DFT results

Hg₆S₃Se₂Te (No. 157) was studied in Stillinger-Weber (force field), where its mean atomic volume equals 27.4 Å^3/atom. Heusler NbCo₂Sn was studied in MACE-MPA-0 (machine-learned potential), where its formation energy per atom equals -0.13 eV/atom. Within HSE, Li₂CdPbO₄ (No. 121) is found to have a calculated energy band gap of 2.20 eV. Ga2AlP2Bi (I-4m2) was studied in evGW0@r²SCAN, where its calculated minimum direct band gap equals 0.740 eV. Within HISS+SOC, ScBiO3 (Cc) is found to have a calculated energy band gap of 3.97 eV. Within r²SCAN, SrAgAuGe₂ (No. 119) is found to have a lowest zone-center optical phonon frequency (negative if imaginary) of 41.20 cm-1. Within GGA-PBEsol, La6Al2O (Fm-3m) (remark: without LO-TO splitting) is found to have a highest-frequency Γ mode without LO–TO splitting of 280 cm-1. Mg₂In₂Se₃Te₂ (No. 164) was studied in rev-vdW-DF2, where its mean atomic volume equals 28.6 Å^3/atom. Within GGA-PBEsol, MgPtAgIn (No. 216) (in the unit cell of MgPtCuIn) is found to have a lowest zone-center optical phonon frequency (negative if imaginary) of 107.4 cm-1 and an electron MFP at 300 K of 18.85 nm. MoGaOBr4 (C2) was studied in r²SCAN+rVV10 (remark: doubtful: the gap is so narrow that the bands may be crossed or inverted), where its calculated energy band gap equals 0.12 eV. Within WC, BaLaAgO₄ (No. 107) is found to have a mean atomic volume of 15.3 Å^3/atom. Within LDA, TaPd₂ (No. 71) (+2.4% isotropic strain within the (001) plane) is found to have a mean atomic volume of 15.4 Å^3/atom. When unstrained TaPd2 (Immm) is measured, the volume is 15.36 Å³/atom (diffraction). Within HSE, RbAuSe₂O₈ (No. 2) is found to have a directional harmonic mean hole mass ⟨1/mh*⟩⁻¹ of 2.955 m₀. CdSnF6 (P312) was studied in r²SCAN (remark: without LO-TO splitting), where its highest-frequency Γ mode without LO–TO splitting equals 599 cm-1. Within r²SCAN, NaFeS₃ (No. 148) is found to have a mean atomic volume of 19.1 Å^3/atom. CaF2-type CoSi₂ was studied in HSE, where its density of electronic states g(E) within roughly 0.2 eV on either side of the Fermi level equals 0.261 states/eV per atom and its ⟨vF⟩ equals 9.754 10⁵ m/s.